Computed values

B3 ZnO, (110)-oriented surface, 8.2 Å film | PBE0@PBE | valence band maximum below the vacuum level 7.89 eV; vs experiment: ZnO (P63mc): ionisation energy 7.3 eV (n-type, photoelectric emission)
anatase TiO2 (I41/amd), (110) surface, 5.3 Å film | PBEsol | valence band maximum below the vacuum level 7.27 eV; vs experiment: TiO2 (anatase, I41/amd): ionisation energy 7.3 eV (valence band maximum relative to vacuum)
BN (P-6m2), sheet, 2 layers | HSE06@PBE (remark: doubtful) | valence band maximum below the vacuum level 6.68 eV
Al₂TeSe, sheet | r2SCAN+D4 | valence band maximum below the vacuum level 5.73 eV
Li2Te, (111) film, about 11 Å thick, with Na for the outermost Li | PW91+U | valence band maximum below the vacuum level 2.79 eV
SrH₂, (111) film, about 10 Å thick | r2SCAN | valence band maximum below the vacuum level 4.38 eV
GaInSb₂ (P3m1), (11-20)-oriented surface, 9.1 Å film | HSE06+D3(BJ) | valence band maximum below the vacuum level 5.12 eV
SiP, neutral silicon-on-phosphorus antisite defect (site 1 of 3) in a sheet, 36-atom cell | HSE06@PBE (remark: doubtful) | valence band maximum below the vacuum level 6.03 eV
GeSi₃ (Imm2), (010)-oriented surface, 19.2 Å film, hydrogen-capped | r2SCAN | valence band maximum below the vacuum level 4.51 eV
chalcopyrite GaCuSe₂, (110)-oriented surface, 7.9 Å film | r2SCAN+D3(BJ) | valence band maximum below the vacuum level 5.31 eV
chalcopyrite BeSiN₂ (I-42d), (110)-oriented surface, 7.2 Å film | HSE06 | valence band maximum below the vacuum level 6.95 eV
β-BaZn2As2 (I4/mmm), (101) surface, 11.7 Å film | PBE | valence band maximum below the vacuum level 4.27 eV
alpha-GeSe (Pnma), sheet, 3 layers | PBE0@PBE | valence band maximum below the vacuum level 5.12 eV; vs experiment: GeSe (orthorhombic layered, Pnma): ionisation energy 5.48 eV (XPS)
PbGePBr (Pmn2₁), sheet, 1 layer | HSE06 | valence band maximum below the vacuum level 5.52 eV
CdPbSSe (R3m), (11-20)-oriented surface, 6.2 Å film | HSE06@PBE | valence band maximum below the vacuum level 5.70 eV
cubic BaCl₂ (Fm-3m), (111)-oriented surface, 16.7 Å film | LDA | valence band maximum below the vacuum level 7.30 eV